{"formula": "arsenopyrite-type CoSb2", "xc": "r²SCAN", "remark": "doubtful: it includes the strain energy of another functional's geometry", "ΔEf [eV atom⁻¹]": -0.11, "experimental value": "formation enthalpy -54 kJ/mol (298 K)"}
{"formula": "MoSi4Ti2W", "sg": "Pm, #6", "case": "biaxial ε∥ = +1%, (001) plane", "xc": "WC", "average DOS within approximately ±0.2 eV of the Fermi level [states/eV per atom]": 0.498}
{"formula": "Be2HgSTe2", "sg": "P3m1, #156", "xc": "GGA-PBE", "lowest zone-center optical phonon frequency (negative if imaginary) [cm-1]": 25.83}
{"formula": "CuPt-ordered AsIn2Sb", "xc": "RPBE", "volume [Å^3/atom]": 34.2}
{"formula": "β-BMn", "case": "[100] axis strained uniaxially by -1%", "xc": "PET-OMat-S (machine-learned potential)", "volume [Å^3/atom]": 8.3, "experimental value": "unstrained BMn (Pnma): volume 8.58 Å³/atom (diffraction)"}
{"formula": "S2Ta", "case": "sheet", "xc": "GGA-PBEsol", "average nearest-neighbor distance [Å]": 2.457, "thickness between the outermost atoms [Å]": 3.064, "unit-cell parameter a [Å]": 3.328, "average Ta-site bond length (6 nearest neighbors) [Å]": 2.457}
{"formula": "NiSi", "sg": "Pmmn, #59", "xc": "LDA", "volume [Å^3/atom]": 11.0, "experimental value": "NiSi (Pnma): volume 12.15 Å³/atom (diffraction)"}
{"formula": "Zr10Al3Sn3", "sg": "P-62m", "xc": "SevenNet-0 (machine-learned potential)", "remark": "without LO-TO splitting", "highest-frequency Γ mode without LO–TO splitting [cm-1]": 267}
{"formula": "BiInS2", "sg": "P-6m2, #187", "xc": "GGA-PBE", "volume [Å^3/atom]": 30.0}
{"formula": "CaO6SnSrZr", "sg": "F-43m, #216", "xc": "HSE06@PBE", "calculated bandgap energy [eV]": 5.64}
{"formula": "cubic BaO3Ti", "xc": "LDA", "remark": "doubtful: it includes the strain energy of another functional's geometry", "structural energy difference relative to the R3m form [meV atom⁻¹]": -0.20}
{"formula": "AlGaPSb", "sg": "P3m1, #156", "xc": "optB86b-vdW", "ΔEf [eV atom⁻¹]": -0.28}
{"formula": "CHfNNb", "sg": "R3m, #160", "case": "[1-100] axis strained uniaxially by -3%", "xc": "TPSS", "calculated bandgap energy [eV]": 0.00}
{"formula": "BCaNaO3", "sg": "C2/c, #15", "xc": "HSE06@PBE", "calculated bandgap energy [eV]": 5.06}
{"formula": "S3SeSn2", "case": "sheet, +6% uniaxial strain along the shortest lattice vector, other dimensions fixed", "xc": "HSE06", "calculated minimum direct energy gap [eV]": 1.870}
{"formula": "C2N3Zr5", "sg": "R-3m, #166", "xc": "GGA-PBE", "average DOS within approximately ±0.2 eV of the Fermi level [states/eV per atom]": 0.249}
{"formula": "MgO4Y2", "sg": "I4/mmm, #139", "case": "at a pressure of 2 GPa", "xc": "r²SCAN", "volume change [%]": -1.178}
{"formula": "Li2CdGe", "sg": "Fm-3m", "xc": "r²SCAN", "lowest zone-center optical phonon frequency (negative if imaginary) [cm-1]": 85.09}
{"formula": "GeSi2Sn", "sg": "R3m, #160", "case": "[1-100] axis strained uniaxially by +0.8%", "xc": "GFN1-xTB (tight binding)", "strain energy [meV atom⁻¹]": 0.386, "σ (uniaxial, tension positive) [GPa]": 0.618}
{"formula": "orthorhombic Se2Si", "sg": "Ibam, #72", "case": "biaxial ε∥ = +0.5%, (100) plane", "xc": "r2SCAN+D3(BJ)", "hole conductivity effective mass (directional harmonic mean) [m_e]": 1.302, "strain energy [meV atom⁻¹]": 0.231, "average in-plane stress (tensile positive) [GPa]": 0.297}
{"formula": "BiCrO3", "sg": "R32", "case": "-3% uniaxial strain along [0001], other dimensions held", "xc": "GGA-PBE", "maximum local spin moment [Bohr magnetons]": 3.007, "experimental value": "unstrained BiCrO3 (monoclinic distorted perovskite, C2/c): ordered moment 2.55 μB (powder, for Cr, neutron diffraction)"}
{"formula": "GeNiRuSi", "sg": "Pmn21, #31", "xc": "MACE-MPA-0 (machine-learned potential)", "ΔEf [eV atom⁻¹]": -0.44}
{"formula": "Ir3Mn", "sg": "Cmcm, #63", "xc": "SCAN", "average DOS within approximately ±0.4 eV of the Fermi level [states/eV per atom]": 0.877, "maximum local spin moment [Bohr magnetons]": 3.024}
{"formula": "CdMgO6W2", "sg": "Pmn21, #31", "case": "biaxial ε∥ = -3.6%, (010) plane", "xc": "GGA-PBEsol", "calculated bandgap energy [eV]": 0.00}